Calculated properties

r2SCAN+D4 run on SnP2S6 (R3) finished: cell parameter a = 6.023 Å, c lattice constant = 19.607 Å; vs experiment: a = 5.999, c = 19.424 Å (layered rhombohedral R3, hexagonal setting)
r²SCAN run on cubic yttrium sesquioxide (Ia-3) finished: cell parameter a = 10.606 Å; vs experiment: a = 10.604 Å (cubic, X-ray diffraction)
PBE0 run on chalcopyrite copper indium disulfide finished: cell parameter a = 5.544 Å, c lattice constant = 11.192 Å; vs experiment: a = 5.528, c = 11.08 Å (chalcopyrite, 298 K)
r2SCAN+D3 run on CsCl-type LaMg finished: cell parameter a = 3.947 Å; vs experiment: a = 3.98 Å (B2)